Simulation summary

crystal	space group	theory	result	observed
cubic copper	Fm-3m	r²SCAN	density of states within about 0.2 eV of the Fermi level 0.285 states/eV per atom; mean Fermi velocity 11.42 10⁵ m/s; shear modulus (Hill average) 57.67 GPa; Young's modulus (Hill average) 154.8 GPa; elastic constant C11 201.9 GPa; elastic constant C12 144.7 GPa	shear modulus 48 GPa (polycrystal, 293 K), Young's modulus 117 GPa (hard temper), C11 168.3 GPa (single crystal, 298 K), C12 121.4 GPa (single crystal, 300 K)
dhcp gold	-	PET-OMAD-S (machine-learned potential)	elastic constant C44 17.99 GPa; Poisson's ratio (Hill average) 0.436; longitudinal speed of sound in a polycrystal 3.144 km/s; transverse speed of sound in a polycrystal 1.061 km/s; elastic Debye temperature 139.9 K	Au (Fm-3m): transverse speed of sound 1.2 km/s (polycrystal, 295 K), Debye temperature 164 K (calorimetric); Au (phase not stated): Poisson's ratio 0.42 (form not known), longitudinal speed of sound 3.24 km/s (plate (bulk) velocity)